Computed values

Q: What does SevenNet-0 (machine-learned potential) give for GaB<sub>2</sub>NAs<sub>2</sub> [P3m1]?
A: The compression modulus is 106 GPa.

Task: estimate the r2SCAN result for ZnAlNSe [R3m].
Answer: ρ 4.943 g/cm^3, nearest-neighbor distance averaged over all atoms 2.087 Å, lattice parameter a 3.434 Å, cell parameter along the c axis 18.29 Å and average distance from the N site to its 4 nearest neighbors 2.016 Å

Q: What does r²SCAN+D3(BJ) give for W<sub>2</sub>MoGe<sub>6</sub> [C222]?
A: The theoretical bandgap is 0.00 eV.

Task: estimate the BEEF-vdW result for AlB2-type CrB<sub>2</sub> (+1.5% isotropic strain within the (0001) plane).
Answer: density of states within about 0.2 eV of the Fermi energy 0.729 states/eV per atom, average Fermi velocity 2.864 10⁵ m/s, spin polarisation of the electronic states near the Fermi level 50.89 % and maximum site-projected spin moment 1.502 μ_B
In the lab, CrB2 (P6/mmm) shows an ordered moment of 0.5 μB (for Cr, in a cycloidal order, by neutron scattering, on a very thin sample).

Task: estimate the HSE06 result for YGaCl<sub>6</sub> [R-3].
Answer: elastic stiffness c33 61.07 GPa, elastic stiffness c44 28.05 GPa, Hill-averaged Poisson ratio 0.190, polycrystalline longitudinal elastic wave velocity v<sub>l</sub> 3.994 km s⁻¹, transverse elastic wave velocity in the polycrystal 2.472 km s⁻¹ and Debye characteristic temperature from elastic data 277.8 K

Task: estimate the PBEsol result for LaMnAl<sub>6</sub> [P4/mmm] (magnetic ordering: ferromagnetic).
Answer: volume per atom 19.0 Å³/atom

Q: What does HSE06+D3 give for SbNO<sub>2</sub>F<sub>6</sub> [Cmmm] (at 8 GPa)?
A: The theoretical bandgap is 6.25 eV.

Q: What does optB88-vdW give for ordered In<sub>0.5</sub>Al<sub>0.5</sub>Se [R-3m] (remark: without LO-TO splitting)?
A: The ω<sub>max</sub>(Γ) is 327 cm^-1.